First-principles data

TaCu (space group P4/nmm) was studied in LDA, where its volume equals 14 Å³/atom.
BaZnAlGa₂ (space group Imm2, #44) was studied in r²SCAN, where its volume equals 22 Å³/atom.
CoAg2AuIn2 (space group P-4m2) was studied in r²SCAN, where its volume equals 18 Å³/atom.
When unstrained MoB2 (P6/mmm) is measured, the volume is 8.36 Å³/atom (diffraction). alpha-MoB2 (space group P6/mmm) (+1% uniaxial strain along [1-100]) was studied in HISS, where its volume equals 9 Å³/atom.
Within r²SCAN, RhCo₄Ga₅ (space group P4/mmm, #123) (remark: doubtful) is found to have a volume of 12 Å³/atom.
Within r²SCAN, Hf₃VCo₄ (space group P4/mmm, #123) (under biaxial strain of -2% in the (001) plane) (remark: doubtful) is found to have a volume of 15 Å³/atom.
When Ni2In (P63/mmc) is measured, the volume is 13.56 Å³/atom (diffraction). Within PET-OMat-S (machine-learned potential), Ni₂In (space group Fd3̄m, #227) is found to have a volume of 14 Å³/atom.
CrPt₆Mn (space group P4/mmm, #123) was studied in SevenNet-l3i5 (machine-learned potential), where its volume equals 15 Å³/atom.